DFT results

1. GaTi2N (#166): PBEsol density of states N(E) averaged over approximately EF ± 0.2 eV 0.430 states/eV per atom, average Fermi velocity 3.155 10⁵ m/s, modulus of rigidity (Hill average) 103.5 GPa, Hill Young's modulus EH 257.3 GPa, orientationally averaged unscreened plasma frequency 3.611 eV, ħω_p,ab 3.568 eV
2. TaZr2Mo5 (I4/mmm): PBEsol B0 202 GPa
3. PtCo3 (#221): PBEsol+DMFT largest persistent d-electron local moment in the paramagnet 1.091 μ_B, maximum instantaneous local moment of a d shell 1.732 μ_B, quasiparticle mass enhancement 1/Z 2.788
4. rutile tin(IV) oxide: BEEF-vdW cell volume per atom 12.7 Å³/atom; vs experiment: volume = 11.92 Å³/atom (diffraction)
5. NiRhMo2 (#123): PBEsol elastic Debye temperature θD 473.6 K
6. Sn2RhIrMg4 (#187): HSE06 density of states N(E) averaged over approximately EF ± 0.2 eV 0.312 states/eV per atom
7. GaIn3P2Sb2 (#160), under biaxial strain of +1.2% in the (0001) plane: PBEsol (remark: without LO-TO splitting) highest-frequency Γ mode without LO–TO splitting 332 cm⁻¹
8. ordered Hf0.2Zr0.8S2 (#12): rVV10 (remark: without LO-TO splitting) highest-frequency Γ mode without LO–TO splitting 322 cm⁻¹
9. BaCaSeS (P1): r2SCAN (remark: doubtful) CBM effective mass 0.43 m_0
10. AgAu3La2 (#25): vdW-DF-C09 (remark: doubtful: it includes the strain energy of another functional's geometry) formation enthalpy -0.61 eV per atom
11. indium orthovanadate-III, [100] axis strained by +1.6%, remaining dimensions unchanged: HSE06 computed minimum direct band gap 4.662 eV
12. SnIn3Ca2 (#8): PBEsol resistivity ρ at 300 K 45.6 μΩ cm
13. Cd3Sn2STe4 (#160): r2SCAN cell volume per atom 35.6 Å³/atom
14. trimagnesium dinitride (Mg3N2) (#167): LDA cell volume per atom 11.6 Å³/atom
15. Ga4Ir2Sc (#166): HSE06 computed energy band gap 0.00 eV
16. In2ScY2 (#71): SevenNet-l3i5 (machine-learned potential) (remark: doubtful: it relaxed to a cell whose proportions differ from the given one's by over 8%) formation enthalpy -0.40 eV per atom
17. In2CaSe4 (#97): LDA harmonic average of the effective mass of holes over crystal directions 0.521 m_0
18. ZnGa2S2Te2 (P1): PET-MAD-S 1.6+D3(BJ) (machine-learned potential) B0 43 GPa
19. Ag2SCl6 (#12): r2SCAN lowest zone-centre optic mode frequency (negative when imaginary) -25.77 cm⁻¹
20. SrAl (I4/mmm): r2SCAN cell volume per atom 30.5 Å³/atom
21. NbLaBa2O6 (#12), uniaxially strained by -1% along [010]: r2SCAN lowest zone-centre optic mode frequency (negative when imaginary) 58.30 cm⁻¹, one-third of the trace of the high-frequency dielectric tensor 4.494, polarization-averaged long-wavelength refractive index 2.120
22. LiKS (#187): PBEsol CBM effective mass 0.34 m_0
23. ordered Sc0.5Ga0.5N (#166): r2SCAN cell volume per atom 10.4 Å³/atom
24. SnLu4C2As (#187): PBEsol density 10.04 g cm⁻³, average nearest-neighbour interatomic distance 2.557 angstrom, cell length a 3.496 angstrom, c-axis lattice parameter 14.34 angstrom, average distance from the As site to its 12 nearest neighbors 3.187 angstrom
25. AgAuTiMg (#216): r2SCAN computed energy band gap 0.00 eV
26. Sn2CdBeAs4 (#82): AK13 computed energy band gap 0.81 eV
27. ZrCaGeO5 (#15), under biaxial strain of +1.6% in the (001) plane: PBEsol cell volume per atom 13.6 Å³/atom
28. AlIn3P3As (#38): r2SCAN cell volume per atom 25.0 Å³/atom
29. 1T-palladium ditelluride: LDA density of states N(E) averaged over approximately EF ± 0.2 eV 0.476 states/eV per atom, average Fermi velocity 6.748 10⁵ m/s
30. Ga3In2P3As2 (#160), under biaxial strain of +1% in the (11-20) plane: MACE-MPA-0+D3(BJ) (machine-learned potential) cell volume per atom 23.8 Å³/atom
31. molybdenum triboride (MoB3) (#166): TM cell volume per atom 9.1 Å³/atom
32. Zn2MgS2Te (#44), uniaxially strained by -1.6% along [100]: PET-OMAD-S (machine-learned potential) strain energy 1.383 meV per atom, applied uniaxial stress (σ > 0 for tension) -1.209 GPa